Simulation summary

| compound | space group | case | measured | theory | remark | result |
|---|---|---|---|---|---|---|
| Cu3CdZn2O6 | P3m1 | - | - | LDA | - | net magnetic moment μ 0.00 μ_B/atom |
| InGa4AlNP5 | Cm | - | - | r2SCAN | - | mean In NN distance 2.270 angstrom; mean Ga NN distance 2.165 angstrom |
| Mo | Fddd | - | Mo (Im-3m): volume = 15.58 Å³/atom (diffraction) | HSE06 | - | average volume per atom 15.7 Å^3/atom |
| 2H-aluminium nitride | - | - | thermal conductivity = 2.85 W/(cm K) (2H), thermal conductivity = 260 W/(m K) (wurtzite), thermal conductivity = 260 W/(m K) (substrate ceramic) | PET-OMat-S+D3(BJ) (machine-learned potential) | - | isotropic average of the lattice thermal conductivity tensor at room temperature 317.0 W/(m·K); κ_lat ⊥ c at room temperature 328.8 W/(m·K); c-axis phonon thermal conductivity κph at room temperature 293.2 W/(m·K); isotropic average of the lattice thermal conductivity tensor at room temperature in the absence of isotopic disorder 317.4 W/(m·K) |
| IrAsS | Pca21 | - | - | r2SCAN | - | frequency of the lowest Γ-point optical mode (negative values denote imaginary frequencies) 128.6 cm-1; isotropic average of the lattice thermal conductivity tensor at room temperature 34.55 W/(m·K); isotropic average of the lattice thermal conductivity tensor at room temperature in the absence of isotopic disorder 34.95 W/(m·K) |
| ZrIr2Li | P4/mmm | - | - | HSE06 | without LO-TO splitting | highest-frequency Γ mode without LO–TO splitting 460 cm-1 |
| Sr2ThS4 | Cmmm | - | - | HSE06+BSE | doubtful | exciton binding energy (lowest direct state) 0.584 eV; spectral position of the lowest-energy bright exciton 3.129 eV; n_BSE(589 nm) 2.337 |
| Sr2WO5 | C2/c | -2.4% biaxial strain in the (001) plane | - | HSE06 | - | maximum phonon frequency at Γ (simulation cell) 896.3 cm-1; strain-induced change in total energy 8.330 meV per atom; mean in-plane stress (negative in compression) -4.091 GPa |
| KRb2InF4 | Pm | - | - | PET-MAD-S 1.6 (machine-learned potential) | - | E_f -2.65 eV per atom |
| scheelite-type calcium molybdenum oxide | - | - | refractive index = 1.974 (powellite, tetragonal, at 589 nm) | G0W0+BSE | - | exciton binding energy (lowest direct state) 1.383 eV; spectral position of the lowest-energy bright exciton 4.461 eV; n_BSE(589 nm) 2.012 |
| VMo3 | Fm-3m | using the NbMo3 cell parameters | - | r2SCAN+rVV10 | - | calculated bandgap 0.00 eV |
| AcCuTeO6 | P312 | - | - | mBEEF | - | electron band mass 1.46 m_0 |
| Ta5NbN6 | P-6 | - | - | LDA | - | calculated bandgap 0.00 eV |
| Sr2Zn4AlInSi2 | C2 | - | - | rMS-RPBEl | - | average volume per atom 20.8 Å^3/atom |
| AlBN2 | R3m | at 10 GPa | - | r2SCAN | - | calculated bandgap 3.49 eV |
| strontium monoaluminate | P21/m | - | - | HSE06 | doubtful | electron band mass 1.15 m_0 |